HSE06+D3(BJ) gives C25H23NO (space group C2, monoclinic) a computed direct band gap of 2.709 eV. DFT-HSE06 predicts that B-Ta2O5 (space group C2/c) (+2.25% uniaxial strain along [100], other dimensions held) has a computed direct band gap of 4.647 eV, a total energy per atom referenced to zero strain of 5.705 meV atom⁻¹ and a uniaxial tensile stress (negative in compression) of 7.146 GPa. When unstrained Ta2O5 (Amm2) is measured, the band gap is 4.0 eV (powder, diffuse reflectance).